Computed values

Within DFT-PBEsol, trigonal Hg₃Se₂Te in P3m1, no. 156 is found to have a density of 7.954 g/cm³, a mean distance to the nearest neighbour of 2.688 Å, a lattice constant a of 4.432 Å, a lattice constant c of 21.78 Å and a mean distance from the Hg site to its 4 nearest neighbours of 2.719 Å.
cubic NaBaNbBiO₆ in F-43m, no. 216 was studied in rSCAN, where its density of states within about 0.2 eV of the Fermi level equals 0.168 states/eV per atom.
trigonal Ta₃Mo₂CrN₆ in P3m1, no. 156 (-0.5% biaxial strain in the (0001) plane) was studied in DFT-PBEsol, where its volume equals 10 Å³/atom.
Al6TeO12 in R-3 was studied in HSE06@PBE, where its calculated band gap equals 5.3 eV.
tetragonal RbAgCuBr₄ in P4₂/mmc, no. 131 (+2% biaxial strain in the (100) plane) was studied in RPBE, where its volume equals 38 Å³/atom.
Within PBE+D4, diamond (carbon) (-1.5% biaxial strain in the (001) plane, other dimensions held) is found to have a hole mass (harmonic mean over directions) of 0.339 m_e, an energy relative to the unstrained cell of 9.800 meV/atom and a mean in-plane stress, positive in tension of -19.12 GPa. Experiment gives unstrained C (diamond, Fd-3m) a hole mass of 0.75 m_e (300 K, density-of-states).
Within DFT-PBE, tetragonal B₂AsSb in P-4m2, no. 115 (remark: without LO-TO splitting) is found to have a highest zone-center phonon frequency of 657 cm-1.
Within MACE-MPA-0 (machine-learned potential), 8H-silicon carbide in P6₃mc, no. 186 is found to have a volume of 11 Å³/atom. In the lab, it shows a volume of 10.34 Å³/atom (8-layer polytype, diffraction).
Within DFT-PBE, Pd5Hg in P3m1 (-1% biaxial strain in the (11-20) plane) is found to have a lattice constant a of 2.870 Å, a lattice constant c of 26.98 Å, a density of 12.49 g/cm³, a mean distance to the nearest neighbour of 2.777 Å, a shortest distance from Hg to its first shell of neighbours of 2.861 Å and a longest distance from Hg to its first shell of neighbours of 2.925 Å.
Within r2SCANh, TaVO5 in Pmc21 is found to have a calculated band gap of 2.7 eV.
orthorhombic MnNi₂B₂O₆ in Pnnm, no. 58 was studied in PBE+U, where its volume equals 10 Å³/atom.
Within DFT-PBEsol, monoclinic GaAlAs₂ in Cm, no. 8 (-0.8% uniaxial strain along [100]) is found to have a calculated smallest direct gap of 1.079 eV.